{"compound": "PdBaP₂", "space_group": "Cmcm", "method": "HSE", "theoretical bandgap [eV]": 0.00}
{"compound": "Cu2Ni2MnF10", "space_group": "P21/c", "method": "r2SCAN+U", "maximum magnetic moment on an individual atom [Bohr magnetons]": 4.13, "μ_0M_s [T]": 0.00, "min(E_non-FM) − E_FM [meV per magnetic atom]": -42}
{"compound": "NiGdC₂", "space_group": "Amm2", "method": "DFT-LDA", "volume [A^3/atom]": 11.8}
{"compound": "Fe₂CaF₆", "space_group": "P3̄1m", "method": "PBEsol+U+V (U and V by linear response)", "largest atomic magnetic moment from PBEsol+U+V [Bohr magnetons]": 3.43}
{"compound": "ZrTlF₅", "space_group": "P2₁/c", "method": "r²SCAN", "volume [A^3/atom]": 15.0, "measured": "volume = 15.10 Å³/atom (diffraction)"}
{"compound": "P₈Cl", "space_group": "C2/m", "method": "r2SCAN+rVV10", "incompressibility [GPa]": 28}
{"compound": "Cu₂GdI₄Br", "space_group": "I4/m", "method": "r2SCAN+rVV10", "volume [A^3/atom]": 32.4}
{"compound": "VAgCs₂Cl₆", "space_group": "P3̄m1", "method": "HSE", "theoretical min. direct gap [eV]": 2.58}